InB3O6 (Ibam) by HSE06 => calculated minimum direct band gap 4.71 eV
CdZnS₂ (#122) by HSE06 => calculated minimum direct band gap 2.60 eV, bandgap calculated with spin–orbit coupling (SOC) 2.58 eV
Mg₂GeSe₄ (#62) by HSE06 => calculated minimum direct band gap 2.55 eV [experiment: band gap = 2.02 eV (orthorhombic, single crystal)]
MgHfO₃ (#161) by HSE06 => calculated minimum direct band gap 6.97 eV
InGa₃O₆ (#2) by HSE06 => calculated minimum direct band gap 3.78 eV, bandgap calculated with spin–orbit coupling (SOC) 3.76 eV, D_calc 6.12 g cm⁻³, decomposition energy (negative if stable) 12 meV/atom [experiment: (In0.25Ga0.75)2O3 (alloy): band gap = 4.55 eV (PLD film); In0.5Ga1.5O3 (alloy, monoclinic beta-Ga2O3 type (dominant), C2/m): band gap = 4.55 eV (film)]
Sr₂CdBi₂ (#36) by HSE06 => calculated minimum direct band gap 0.47 eV
Cu₂HgSnSeS₃ (#8) by HSE06 => calculated minimum direct band gap 0.64 eV, bandgap calculated with spin–orbit coupling (SOC) 0.63 eV
sulvanite Cu₃NbSe₄ (#215) by HSE06 => calculated minimum direct band gap 2.71 eV [experiment: smallest direct gap = 2.45 eV (powder, optical absorption)]
Ba₂Ge₂Se₅ (#62) by r2SCANh => calculated minimum direct band gap 2.29 eV, D_calc 4.95 g cm⁻³, decomposition energy (negative if stable) -3 meV/atom [experiment: Ba2Ge2Se5 (orthorhombic): density = 5.113 g/cm³ (calculated from X-ray cell)]
SrAlSiN₃ (#4) by HSE06 => calculated minimum direct band gap 4.76 eV
Tl₂GeS₃ (#2) by HSE06 => calculated minimum direct band gap 2.65 eV
ZnSnN2 (Pmc21) by HSE06 => calculated minimum direct band gap 1.30 eV
Ag₂BeSnS₄ (#82) by HSE06 => calculated minimum direct band gap 2.08 eV, bandgap calculated with spin–orbit coupling (SOC) 2.07 eV
Na₃AsS₃ (#198) by HSE06 => calculated minimum direct band gap 3.52 eV, bandgap calculated with spin–orbit coupling (SOC) 3.41 eV
Zn₂InPN₄ (#31) by r2SCAN+rVV10 => calculated minimum direct band gap 1.86 eV
HgGa₄As₄S (#160) by HSE06 => calculated minimum direct band gap 1.16 eV
α-SrCN₂ by HSE06 => calculated minimum direct band gap 5.43 eV, bandgap calculated with spin–orbit coupling (SOC) 4.80 eV, D_calc 3.16 g cm⁻³, decomposition energy (negative if stable) 5 meV/atom
K₂Cu₂ZrS₄ (#12) by r2SCANh => calculated minimum direct band gap 0.72 eV, bandgap calculated with spin–orbit coupling (SOC) 0.72 eV, D_calc 3.78 g cm⁻³, decomposition energy (negative if stable) -10 meV/atom
SrIn₂As₂ (#194) by HSE06 => calculated minimum direct band gap 0.20 eV, bandgap calculated with spin–orbit coupling (SOC) 0.18 eV, D_calc 5.45 g cm⁻³, decomposition energy (negative if stable) -51 meV/atom
rock salt PbTe (#225) by HSE06 => calculated minimum direct band gap 1.15 eV [experiment: smallest direct gap = 0.32 eV (rocksalt, 300 K)]
Na₄IrO₄ (#87) by HSE06 => calculated minimum direct band gap 2.42 eV
CdZn₄O₅ (#36) by HSE06+D3 => calculated minimum direct band gap 2.14 eV, bandgap calculated with spin–orbit coupling (SOC) 2.13 eV, D_calc 6.08 g cm⁻³, decomposition energy (negative if stable) 22 meV/atom
In3PTe3 (Pmn21) by HSE06 => calculated minimum direct band gap 0.58 eV, bandgap calculated with spin–orbit coupling (SOC) 0.52 eV
BaAg₂SiS₄ (#121) by HSE06 => calculated minimum direct band gap 2.58 eV, bandgap calculated with spin–orbit coupling (SOC) 2.02 eV [experiment: smallest direct gap = 2.7 eV (powder, diffuse reflectance), band gap = 2.2 eV (powder, diffuse reflectance)]